Relaxed structures from a DFT study of Bi on Ti's site in Pb2ZrTiO6 (R3m)

They can include metastable forms and reference structures, such as a clean host or a free molecule. Learned potentials proposed many of the starting structures, and made any amorphous part.

A periodic cell (1 Bi, 36 O, 12 Pb, 5 Ti and 6 Zr atoms, net moment 1 μB), relaxed in HSE06:
60
Lattice="5.7339 -6.621 -4.7477 -2.867 8.2762 -4.7477 5.7339 6.621 4.7477" pbc="T T T"
O 3.135 0.057 -7.767
O 4.084 2.681 -7.787
Bi 2.877 1.637 -6.291
O 5.702 -1.709 -5.268
O 4.632 0.906 -5.307
O 2.637 3.547 -5.323
O 4.348 5.769 -5.274
O 7.21 5.859 -5.306
O 1.444 5.98 -5.245
Pb 5.828 3.261 -4.737
Pb -0.003 3.37 -4.729
Pb 2.855 8.252 -4.748
Zr 8.616 4.908 -3.881
Zr 5.741 -0.024 -3.829
Zr 2.898 4.965 -3.843
O 7.059 8.797 -2.99
O 4.164 -0.804 -2.85
O 5.94 1.744 -2.87
O 4.333 3.964 -2.858
O 1.294 4.199 -2.872
O 4.128 9.157 -2.861
O 7.215 -0.992 -2.846
O 7.033 4.212 -2.832
O 2.955 6.733 -2.844
O 1.404 8.92 -2.843
Pb 5.739 -3.204 -2.452
Pb 8.561 1.592 -2.44
Pb 2.807 1.664 -2.393
Pb 0.157 6.568 -2.436
Pb 5.681 6.555 -2.444
Ti 2.874 -1.664 -1.469
Ti 8.604 -1.671 -1.472
Ti -0.015 3.305 -1.467
Ti 5.722 3.301 -1.476
Ti 2.891 8.24 -1.463
O 2.694 -0.005 -0.598
O 8.477 0.01 -0.604
O 4.359 2.322 -0.595
O 1.521 2.567 -0.629
O 7.098 7.076 -0.568
O 4.338 7.496 -0.556
O 4.375 12.244 -0.592
O 10.123 2.38 -0.538
O 7.215 2.582 -0.549
O 5.549 4.861 -0.519
O 1.582 7.313 -0.513
O 2.743 9.894 -0.533
Pb 8.553 4.898 0.031
Pb 2.844 4.972 -0.006
Zr 8.548 1.646 0.861
Zr 2.909 1.675 0.864
Zr 5.701 6.598 0.906
O 2.965 3.398 1.889
O 8.753 3.368 1.898
O 7.153 5.561 1.88
O 4.137 5.817 1.905
O 5.88 8.336 1.888
O 4.348 10.588 1.896
Pb 5.759 3.331 2.316
Pb 5.735 6.64 4.587

A periodic cell (1 Bi, 36 O, 12 Pb, 5 Ti and 6 Zr atoms, charge +1), relaxed in DD-RSH-CAM with forces of up to 0.16 eV/Å left:
60
Lattice="5.7339 -6.621 -4.7477 -2.867 8.2762 -4.7477 5.7339 6.621 4.7477" pbc="T T T"
O 4.224 2.44 -7.703
Bi 2.869 1.656 -6.338
O 5.768 -1.684 -5.31
O 4.383 0.784 -5.308
O 2.877 3.403 -5.305
O 1.427 5.845 -5.307
O 4.308 5.845 -5.306
O 7.161 5.793 -5.327
Pb 2.884 -1.693 -4.706
Pb 5.772 3.342 -4.707
Pb 2.862 8.266 -4.735
Zr 8.604 4.939 -3.873
Zr 2.869 4.962 -3.861
Zr 5.757 0.026 -3.845
O 4.245 -0.91 -2.875
O 7.24 -0.903 -2.865
O 5.738 1.766 -2.869
O 1.333 4.116 -2.874
O 4.401 4.126 -2.868
O 7.087 4.086 -2.872
O 2.862 6.714 -2.864
O 8.603 6.713 -2.94
O 1.516 9.04 -2.875
O 4.216 9.039 -2.868
O 7.247 9.063 -2.947
Pb 5.753 -3.111 -2.417
Pb 2.865 1.645 -2.364
Pb 8.633 1.671 -2.393
Pb 0.149 6.544 -2.394
Pb 5.589 6.54 -2.401
Ti 2.865 -1.655 -1.475
Ti 8.616 -1.645 -1.47
Ti 0.003 3.309 -1.474
Ti 5.741 3.31 -1.479
Ti 2.87 8.286 -1.474
O 2.85 0.003 -0.606
O 8.617 0.011 -0.59
O 1.42 2.458 -0.596
O 4.304 2.471 -0.584
O 7.161 2.496 -0.564
O 10.046 2.484 -0.579
O 5.701 4.94 -0.567
O 1.466 7.43 -0.566
O 4.265 7.431 -0.571
O 7.078 7.416 -0.563
O 2.863 9.924 -0.565
O 4.309 12.408 -0.582
Pb 2.864 4.978 0.02
Pb 5.704 9.941 0.043
Zr 2.921 1.685 0.879
Zr 8.554 1.663 0.875
Zr 5.72 6.605 0.894
O 2.862 3.409 1.874
O 8.595 3.41 1.865
O 4.21 5.741 1.889
O 7.24 5.731 1.879
O 5.714 8.366 1.875
O 4.379 10.702 1.87
Pb 5.749 3.351 2.358
Pb 5.752 6.672 4.596

A periodic cell (36 O, 12 Pb, 6 Ti and 6 Zr atoms), relaxed in HSE06:
60
Lattice="5.7339 -6.621 -4.7477 -2.867 8.2762 -4.7477 5.7339 6.621 4.7477" pbc="T T T"
O 4.178 2.49 -7.631
Ti 2.892 1.644 -6.238
O 5.7 -1.669 -5.318
O 4.324 0.878 -5.322
O 2.807 3.303 -5.333
O 4.337 5.747 -5.318
O 1.448 5.837 -5.319
O 7.187 5.838 -5.319
Pb 5.786 3.295 -4.752
Pb 0.035 3.328 -4.744
Pb 2.866 8.269 -4.748
Zr 5.724 -0.014 -3.867
Zr 2.896 4.956 -3.867
Zr 8.63 4.959 -3.862
O 7.226 -0.921 -2.88
O 4.186 -0.833 -2.871
O 5.848 1.744 -2.886
O 4.354 4.008 -2.87
O 1.336 4.141 -2.883
O 7.059 4.16 -2.88
O 2.913 6.71 -2.881
O 8.643 6.716 -2.88
O 1.465 8.977 -2.876
O 7.203 8.993 -2.876
O 4.177 9.105 -2.876
Pb 5.732 -3.337 -2.421
Pb 8.551 1.627 -2.421
Pb 2.837 1.681 -2.417
Pb 0.089 6.629 -2.426
Pb 5.81 6.625 -2.424
Ti 2.885 -1.651 -1.487
Ti 8.607 -1.674 -1.487
Ti -0.017 3.304 -1.48
Ti 5.729 3.312 -1.486
Ti 2.894 8.277 -1.485
O 2.803 -0.012 -0.575
O 8.541 -0.006 -0.584
O 4.349 2.425 -0.568
O 10.085 2.434 -0.557
O 1.465 2.526 -0.584
O 7.196 2.534 -0.578
O 5.696 4.952 -0.579
O 1.477 7.391 -0.578
O 7.212 7.393 -0.578
O 4.322 7.493 -0.571
O 2.8 9.917 -0.567
O 4.335 12.358 -0.579
Pb 0.004 0.007 -0.002
Pb 2.852 4.974 -0.005
Pb 8.577 4.953 -0.001
Zr 8.597 1.644 0.878
Zr 2.871 1.659 0.882
Zr 5.73 6.622 0.881
O 2.916 3.405 1.871
O 8.665 3.397 1.867
O 7.205 5.666 1.866
O 4.192 5.788 1.87
O 5.83 8.366 1.869
O 4.363 10.646 1.881
Pb 5.76 3.349 2.332

A periodic cell (36 O, 12 Pb, 6 Ti and 6 Zr atoms), relaxed in DD-RSH-CAM with forces of up to 0.15 eV/Å left:
60
Lattice="5.7339 -6.621 -4.7477 -2.867 8.2762 -4.7477 5.7339 6.621 4.7477" pbc="T T T"
Pb 2.864 1.664 -9.475
O 4.19 2.45 -7.64
Ti 2.888 1.645 -6.237
O 5.737 -1.665 -5.333
O 4.299 0.842 -5.327
O 2.847 3.304 -5.341
O 1.419 5.804 -5.329
O 4.305 5.787 -5.332
O 7.157 5.808 -5.331
Pb 0.031 3.333 -4.727
Pb 5.787 3.294 -4.732
Pb 2.864 8.266 -4.725
Zr 5.714 -0.012 -3.863
Zr 2.898 4.954 -3.863
Zr 8.619 4.959 -3.86
O 4.2 -0.877 -2.878
O 7.241 -0.88 -2.893
O 5.785 1.744 -2.897
O 1.357 4.103 -2.9
O 4.386 4.056 -2.878
O 7.084 4.106 -2.888
O 2.856 6.707 -2.892
O 8.594 6.719 -2.887
O 1.492 9.022 -2.885
O 4.205 9.049 -2.883
O 7.228 9.029 -2.888
Pb 5.748 -3.332 -2.39
Pb 8.525 1.638 -2.396
Pb 2.819 1.677 -2.38
Pb 0.081 6.612 -2.399
Pb 5.79 6.648 -2.394
Ti 2.881 -1.655 -1.489
Ti 8.601 -1.662 -1.492
Ti -0.024 3.306 -1.486
Ti 5.72 3.317 -1.487
Ti 2.884 8.276 -1.492
O 2.84 -0.012 -0.587
O 8.575 -0.005 -0.594
O 1.429 2.489 -0.589
O 4.316 2.467 -0.58
O 7.168 2.495 -0.586
O 10.056 2.477 -0.573
O 5.737 4.952 -0.589
O 1.449 7.431 -0.591
O 7.185 7.43 -0.588
O 4.297 7.451 -0.585
O 2.84 9.914 -0.581
O 4.307 12.4 -0.587
Pb 2.838 4.982 0.014
Pb 8.561 4.957 0.023
Zr 8.592 1.649 0.886
Zr 2.872 1.659 0.891
Zr 5.717 6.628 0.886
O 2.85 3.408 1.864
O 8.599 3.402 1.858
O 4.208 5.741 1.863
O 7.223 5.72 1.856
O 5.772 8.372 1.862
O 4.389 10.695 1.868
Pb 5.757 3.356 2.363

A periodic cell (1 Bi, 36 O, 12 Pb, 5 Ti and 6 Zr atoms, net moment 1 μB), relaxed in HSE06:
60
Lattice="5.7339 -6.621 -4.7477 -2.867 8.2762 -4.7477 5.7339 6.621 4.7477" pbc="T T T"
O 4.17 2.53 -7.787
Bi 2.878 1.64 -6.28
O 5.788 -1.714 -5.279
O 4.564 0.774 -5.313
O 2.76 3.546 -5.322
O 4.307 5.837 -5.282
O 7.173 5.783 -5.323
O 1.422 5.903 -5.261
Pb 5.824 3.276 -4.725
Pb 0.015 3.362 -4.711
Pb 2.854 8.245 -4.739
Zr 8.62 4.908 -3.883
Zr 5.744 -0.026 -3.826
Zr 2.904 4.966 -3.836
O 8.689 6.68 -3.02
O 7.149 8.939 -3.002
O 4.207 -0.888 -2.856
O 7.255 -0.935 -2.853
O 5.849 1.738 -2.872
O 4.385 4.04 -2.857
O 1.337 4.137 -2.873
O 7.072 4.117 -2.857
O 1.466 8.985 -2.854
O 4.18 9.067 -2.863
O 2.882 6.728 -2.845
Pb 5.763 -3.186 -2.42
Pb 8.547 1.617 -2.417
Pb 2.804 1.65 -2.386
Pb 0.16 6.552 -2.409
Pb 5.67 6.56 -2.409
Ti 2.877 -1.661 -1.467
Ti 8.611 -1.668 -1.469
Ti -0.017 3.296 -1.464
Ti 5.717 3.301 -1.478
Ti 2.885 8.251 -1.466
O 2.794 0.002 -0.613
O 8.558 0.012 -0.608
O 4.319 2.391 -0.602
O 1.478 2.488 -0.627
O 7.184 2.513 -0.57
O 10.067 2.454 -0.559
O 7.029 7.197 -0.566
O 4.286 7.426 -0.554
O 2.81 9.899 -0.553
O 4.333 12.315 -0.593
O 5.637 4.877 -0.531
O 1.529 7.369 -0.528
Pb 8.557 4.913 0.041
Pb 2.838 4.971 0.001
Zr 2.916 1.675 0.87
Zr 8.546 1.65 0.864
Zr 5.694 6.602 0.916
O 2.868 3.391 1.889
O 8.639 3.387 1.878
O 4.177 5.728 1.9
O 7.198 5.652 1.882
O 5.793 8.351 1.882
O 4.393 10.664 1.885
Pb 5.76 3.343 2.335
Pb 5.732 6.639 4.62

A periodic cell (1 Bi, 36 O, 12 Pb, 5 Ti and 6 Zr atoms, charge -1), relaxed in HSE06:
60
Lattice="5.7339 -6.621 -4.7477 -2.867 8.2762 -4.7477 5.7339 6.621 4.7477" pbc="T T T"
O 3.119 0.06 -7.788
O 4.063 2.698 -7.813
Bi 2.878 1.645 -6.203
O 2.566 3.721 -5.356
O 5.746 -1.727 -5.265
O 4.767 0.863 -5.334
O 4.343 5.819 -5.273
O 7.195 5.843 -5.307
O 1.415 6.082 -5.2
Pb 5.864 3.267 -4.73
Pb 0.026 3.408 -4.726
Pb 2.835 8.258 -4.747
Zr 8.63 4.917 -3.868
Zr 5.747 -0.034 -3.831
Zr 2.912 4.983 -3.837
O 7.008 8.761 -3.009
O 7.257 -0.962 -2.852
O 4.153 -0.788 -2.855
O 0.164 1.725 -2.879
O 5.982 1.74 -2.884
O 4.336 3.938 -2.87
O 1.303 4.2 -2.883
O 4.113 9.176 -2.864
O 3.046 -3.265 -2.815
O 7.038 4.225 -2.815
O 2.944 6.758 -2.843
O 1.371 8.913 -2.835
Pb 5.743 -3.216 -2.456
Pb 5.732 6.583 -2.463
Pb 2.794 1.649 -2.395
Pb 8.518 1.607 -2.428
Pb 0.17 6.599 -2.431
Ti 2.871 -1.651 -1.464
Ti 8.599 -1.655 -1.476
Ti -0.012 3.306 -1.465
Ti 5.693 3.303 -1.47
Ti 2.909 8.246 -1.458
O 1.543 2.582 -0.656
O 2.655 0.017 -0.623
O 8.486 0.025 -0.625
O 4.352 2.272 -0.622
O 7.221 2.581 -0.562
O 7.049 6.881 -0.589
O 4.372 7.52 -0.571
O 4.37 12.232 -0.596
O 10.136 2.397 -0.521
O 5.471 4.786 -0.475
O 1.654 7.285 -0.497
O 2.72 9.888 -0.523
Pb 8.54 4.904 0.027
Pb 2.832 4.974 -0.021
Zr 2.884 1.68 0.861
Zr 8.543 1.656 0.872
Zr 5.693 6.602 0.907
O 2.932 3.391 1.89
O 7.15 5.532 1.867
O 4.154 5.767 1.898
O 4.357 10.603 1.908
Pb 5.731 3.366 2.327
Pb 5.703 6.626 4.659
